Computed values

At the AFQMC on cohesion (against r2SCAN+rVV10) level, rhombohedral scandium indium selenide (ScInSe$_2$) in No. 166 shows a correction by AFQMC to the cohesive energy of -0.13 eV per atom. At the r2SCAN level, tetragonal intermetallic Fe$_2$Ni$_9$Cu in No. 123 shows a largest atomic moment of 3.15 μB, a magnetisation of 1.11 T, a size of the spin polarisation at Fermi level of 55 % and a lead of parallel spins over the best other order of 13 meV per magnetic atom. At the r2SCAN level, MgAu2SnS4 in P2 shows a bulk modulus of 31 GPa. Experiment gives YBiO3 (defective fluorite-type cubic, Fm-3m) a smallest direct gap of 3.6 eV (film, spectroscopic ellipsometry and optical transmission). At the HSE06 level, rhombohedral yttrium bismuth oxide (YBiO$_3$) in No. 161 shows a calculated least direct gap of 4.46 eV. At the r2SCAN+U level, the (101) face of orthorhombic zinc iron rhodium oxide (ZnFeRhO$_4$) in No. 74 (remark: may be polar) shows a surface energy of 1.61 J/m². According to r2SCAN, tetragonal zirconium sulfide (Zr$_{21}$S$_8$) in No. 87 has a bulk modulus of 126 GPa. Experimentally, Co2ZrSn (Fm-3m) has a volume of 15.13 Å³/atom (diffraction). According to r2SCAN, Heusler Co$_2$ZrSn has a volume of 15.3 Å³ per atom. According to HSE06, rhombohedral potassium scandium oxide (KScO$_2$) in No. 166 has a calculated least direct gap of 5.89 eV. At the AFQMC on the volume (with the RPA's size correction) level, rhombohedral Ba$_2$SrTeO$_6$ in No. 148 shows a bulk modulus by AFQMC of 109.6 GPa, a volume by AFQMC of 15.74 Å³ per atom and a correction by AFQMC to the volume of -1.1 %. At the r2SCAN level, tetragonal intermetallic GdMgSn in No. 139 shows a largest atomic moment of 7.21 μB, a magnetisation of 0.00 T, a size of the spin polarisation at Fermi level of 0.00 % and a lead of parallel spins over the best other order of -25 meV per magnetic atom. At the AFQMC on cohesion (against r2SCAN) level, tetragonal zinc beryllium oxide (ZnBe$_3$O$_4$) in No. 121 shows a correction by AFQMC to the cohesive energy of -0.09 eV per atom. In experiments on CdS (F-43m), the formation enthalpy is -147.6 kJ/mol (powder, 298 K, oxide melt drop solution calorimetry). In experiments on CdS (P63mc), the cohesive energy is 2.84 eV per atom (heats of formation). At the the RPA on formation and cohesion (on r2SCAN's orbitals) level, zinc-blende CdS in F-43m shows a cohesive energy by the RPA of 2.65 eV per atom and a formation energy by the RPA of -0.78 eV per atom. At the HSE06 level, CdAs2O6 in P-31m shows a calculated least direct gap of 4.64 eV. At the derived from G0W0@HSE06 level, monoclinic gallium aluminum nitride (GaAl$_2$N$_3$) in No. 8 shows a widening of HSE06's gap by G0W0 of 0.86 eV. According to HSE06, rhombohedral InAl(BO$_3$)$_2$ in No. 148 has a calculated least direct gap of 6.06 eV and a calculated band gap with spin-orbit coupling of 6.00 eV. At the r2SCAN level, Zr4Co2In4Ga in P2/m shows a largest atomic moment of 1.07 μB, a magnetisation of 0.00 T, a size of the spin polarisation at Fermi level of 0.00 % and a lead of parallel spins over the best other order of -35 meV per magnetic atom.